Compound & Symmetry & System & experiment & Theory & Remark & Result \\
\hline
Ba$_3$Ti$_2$SnO$_9$ & P$\bar{3}$m1 & - & - & DFT (PBEsol) & - & volume 13.0 Å³ per atom \\
ordered BeZn$_2$SeTe$_{1.5}$S$_{0.5}$ & Cm & - & - & DFT (PBEsol) & - & hole mass (harmonic mean over directions) 0.265 m_e; shear modulus (Hill average) 32.04 GPa; Young's modulus (Hill average) 82.01 GPa; highest zone-centre vibration of the computed cell 531.4 cm⁻¹; energy of mixing from BeZn2SeTe2 and BeZn2SeS2 in the P3m1 structure 5.024 meV/atom; Poisson's ratio (Hill average) 0.280 \\
ordered LuCuSTe$_{0.5}$Se$_{0.5}$ & Cm & - & - & DFT (r2SCAN) & - & hole mass (harmonic mean over directions) 0.335 m_e \\
LaAg$_4$Zn & Cmmm & - & - & SCAN+rVV10 & - & formation energy -0.22 eV per atom \\
3C-SiC & F$\bar{4}$3m & (111) biaxial strain, ε$_∥$ = +1%, ε$_⊥$ = 0 & - & DFT (r2SCAN) & - & lowest optical phonon at the zone centre (negative if imaginary) 776.2 cm⁻¹ \\
TaVIr$_2$ & I$\bar{4}$m2 & - & - & DFT (PBEsol) & - & calculated band gap 0.00 eV \\
Rb2NaLi3H6 & C2 & - & - & DFT (r2SCAN) & - & hole mass (harmonic mean over directions) 0.658 m_e; highest zone-centre vibration of the computed cell 1103 cm⁻¹ \\
RaSrBr4 & R-3m & - & - & TASK & - & hole mass (harmonic mean over directions) 1.259 m_e \\
Lu$_3$AuO$_6$ & P$\bar{1}$ & - & - & DFT (PBEsol) & - & static dielectric constant 15.5 \\
TiAg5 & P-62m & on the lattice of ScAg5 & - & hybrid DFT (HSE06) & - & density of states within about 0.2 eV of the Fermi level 0.635 states/eV per atom \\
YbCo$_2$ & Fd$\bar{3}$m & +1% (001) biaxial strain & - & DFT (PBEsol) & - & magnetic moment 0.89 μB per atom \\
ordered CdS$_{0.75}$Te$_{0.125}$Se$_{0.125}$ & Pm & - & - & DFT (PBEsol) & - & hole mass (harmonic mean over directions) 0.281 m_e; shear modulus (Hill average) 16.35 GPa; Young's modulus (Hill average) 44.75 GPa; Poisson's ratio (Hill average) 0.369; longitudinal speed of sound in a polycrystal 3.905 km/s \\
In$_2$AlBN$_4$ & I$\bar{4}$ & -1% uniaxial strain parallel to [110] & - & TASK & - & calculated band gap 2.24 eV \\
Fe2P-type Pd$_2$Ge & - & -1% (0001) biaxial strain & - & rev-vdW-DF2 & - & density of states within about 0.2 eV of the Fermi level 0.224 states/eV per atom; energy relative to the unstrained cell 0.843 meV/atom; mean in-plane stress, positive in tension -1.109 GPa \\
NiZrO$_3$ & R$\bar{3}$ & - & - & hybrid DFT (HSE06) & - & volume 11.4 Å³ per atom \\
Rb$_2$SrCdAs$_2$ & P$\bar{4}$m2 & - & - & DFT (LDA) & - & bulk modulus 28 GPa \\
FeSi & Pm$\bar{3}$m & +1% (110) biaxial strain & unstrained FeSi (cubic, P213): highest zone-centre phonon = 466 cm⁻¹ (single crystal, 20 K, infrared reflectivity with Kramers-Kronig analysis) & DFT (LDA) & without LO-TO splitting & highest zone-center phonon 345 cm⁻¹ \\
SrRuTeO6 & P312 & -1.6% uniaxial strain along [0001] & - & BEEF-vdW & - & calculated band gap 0.00 eV \\
Pb$_2$TeBr$_2$ & R$\bar{3}$m & - & - & DD-RSH-CAM & - & calculated smallest direct gap 2.497 eV \\
orthorhombic BaSi2 & Pnma & +1.6% biaxial strain in the (010) plane, other dimensions held & - & DFT (PBEsol) & - & lowest optical phonon at the zone centre (negative if imaginary) 53.12 cm⁻¹ \\
NaHF & C2/m & - & - & DFT (r2SCAN) & - & lowest optical phonon at the zone centre (negative if imaginary) 106.0 cm⁻¹; mean electronic relative permittivity 1.719; long-wavelength refractive index (mean over directions) 1.311 \\
PbHg$_3$S$_2$Te$_2$ & R3m & - & - & DFT (PBEsol) & - & formation energy -0.12 eV per atom \\
Nb4B2SnS & P-6m2 & - & - & MS2 & - & calculated band gap 0.00 eV \\
ordered NaAl$_{0.5}$Ga$_{0.5}$S$_2$ & I$\bar{4}$ & - & - & DFT (r2SCAN) & - & static dielectric constant 7.6 \\
Hf2MoVN2 & Pm & - & - & SevenNet-l3i5 (machine-learned potential) & - & formation energy -0.89 eV per atom \\
BaMgPt$_2$Si & I$\bar{4}$m2 & - & - & SCAN & - & density of states within about 0.2 eV of the Fermi level 0.513 states/eV per atom \\
KCuCl$_2$ & R$\bar{3}$m & +2% (0001) biaxial strain & - & DFT (r2SCAN) & - & static dielectric constant 3.3 \\
La$_2$Al$_2$S & R$\bar{3}$m & - & - & hybrid DFT (HSE06) & without LO-TO splitting & highest zone-center phonon 418 cm⁻¹ \\
Nb$_2$W$_2$C$_3$ & R3m & - & - & PET-OMAD-S (machine-learned potential) & without LO-TO splitting & highest zone-center phonon 706 cm⁻¹ \\
ordered InGa$_2$As$_{0.5}$P$_{1.5}$Bi & C2 & - & - & hybrid DFT (HSE06) & - & formation energy -0.21 eV per atom \\
Sr$_5$Mg & P$\bar{6}$2m & - & - & DFT (LDA) & doubtful: it includes the strain energy of another functional's geometry & formation energy 0.04 eV per atom \\
PdAuCoSn$_2$ & P3m1 & - & - & MS1 & - & formation energy -0.20 eV per atom \\